hybrid DFT (HSE06) predicts that In2Al5P3As4 (#160) (P = 3 GPa) has a calculated direct gap Eg,dir of 2.027 eV.
DD-PBE0 predicts that Ag2AsOF5 (#44) has a calculated direct gap Eg,dir of 5.717 eV.
BLYP gives La3InTe6 (#160) a calculated direct gap Eg,dir of 0.765 eV.
HSE06@PBE gives ordered Hf0.5Zr0.5SnS4 (#12) (biaxial ε∥ = -1.2%, (001) plane) a calculated direct gap Eg,dir of 1.190 eV.
QSGW predicts that ordered LaAl0.5In0.5O3 (#148) (in the La2ScAlO6 lattice) has a calculated direct gap Eg,dir of 7.573 eV and an optical transition energy (median) of 11.79 eV.
TASK gives YGaAl2N4 (#12) (in the InGaAl2N4 lattice) a calculated direct gap Eg,dir of 2.983 eV.
HSE06+D3(BJ) gives C10H6Tl2F4N4 (#12) (P = 3 GPa) a calculated direct gap Eg,dir of 2.992 eV.
hybrid DFT (HSE06) gives K3InH2F4 (#12) a calculated direct gap Eg,dir of 6.554 eV.
When CuAlSe2 (I-42d) is measured, the band gap is 2.67 eV (295 K). hybrid DFT (HSE06) predicts that CuAlSe2 (#31) (remark: doubtful) has a calculated direct gap Eg,dir of 0.959 eV.
DFT-PBEsol predicts that BaLaCuS2Se (#63) has a calculated direct gap Eg,dir of 1.358 eV.
DSH predicts that C3H6N8 (#2) (P = 4 GPa) has a calculated direct gap Eg,dir of 6.633 eV.
hybrid DFT (HSE06) predicts that Mg3SnSi2O8 (#12) (biaxial ε∥ = -2%, (100) plane) has a calculated direct gap Eg,dir of 3.408 eV, a strain energy of 6.045 meV per atom and a mean in-plane normal stress in the tension-positive convention of -3.856 GPa.
rev-vdW-DF2 gives Cs2PoI6 (#225) a calculated direct gap Eg,dir of 1.627 eV.
HSE06+D3(BJ) gives C6H4N2Se (#14) (P = 3 GPa) a calculated direct gap Eg,dir of 4.050 eV.
DFT-PBEsol gives BaGe2O3 (#15) (P = 2 GPa) a calculated direct gap Eg,dir of 1.846 eV.
hybrid DFT (HSE06) gives LiGeP (#186) a calculated direct gap Eg,dir of 2.058 eV.
hybrid DFT (HSE06) predicts that Ca2ZrO4 (#139) has a calculated direct gap Eg,dir of 4.976 eV.
DFT-PBEsol predicts that B2PN (#122) has a calculated direct gap Eg,dir of 2.205 eV.
N12-SX predicts that W3Se2Te4 (#187) (biaxial ε∥ = +1%, (0001) plane) has a calculated direct gap Eg,dir of 0.553 eV.
rev-vdW-DF2 gives 2H-MoSSe a calculated direct gap Eg,dir of 1.551 eV.
M06-SX gives Cs2Cu2Cd2Se3S (Cm) a calculated direct gap Eg,dir of 3.478 eV.
evGW@r2SCAN gives Mg3Al2O6 (#160) a calculated direct gap Eg,dir of 6.873 eV.
HSE12s gives CN (#58) (P = 4 GPa) a calculated direct gap Eg,dir of 6.466 eV and a hole effective mass (harmonic mean over directions) of 0.601 m_0.
hybrid DFT (HSE06) gives PbMg2Se2Te (Immm) (+2.25% uniaxial strain along [001]) a calculated direct gap Eg,dir of 1.649 eV, a hole effective mass (harmonic mean over directions) of 0.144 m_0, a strain energy of 3.461 meV per atom and an axial stress under uniaxial loading (tensile positive) of 1.887 GPa.
GLLB-SC gives Pb2ZnS2Se (#36) a calculated direct gap Eg,dir of 2.583 eV.
hybrid DFT (HSE06) gives Y6WO12 (#148) a calculated direct gap Eg,dir of 4.562 eV and an optical transition energy (median) of 10.28 eV.
M08-HX gives Mg2SbAs3 (Cmc21) (at 0.5 GPa) a calculated direct gap Eg,dir of 3.566 eV.
hybrid DFT (HSE06) predicts that In3Al3P4As2 (#156) has a calculated direct gap Eg,dir of 1.802 eV and a hole effective mass (harmonic mean over directions) of 0.291 m_0.
hybrid DFT (HSE06) gives Rb2PbBr2I2 (I4/mmm) a calculated direct gap Eg,dir of 2.750 eV and a hole effective mass (harmonic mean over directions) of 0.339 m_0.
rev-vdW-DF2 predicts that W2MoSe4Te2 (P3m1) (-0.75% biaxial strain in the (0001) plane) has a calculated direct gap Eg,dir of 1.054 eV.
rVV10 gives C6H11AuCl2S3 (P212121) (-1% uniaxial strain along [001]) a calculated direct gap Eg,dir of 3.015 eV.
B1WC gives ordered BeZnS0.5Te1.5 (#25) (P = 1.5 GPa) a calculated direct gap Eg,dir of 2.355 eV and an optical transition energy (median) of 6.011 eV.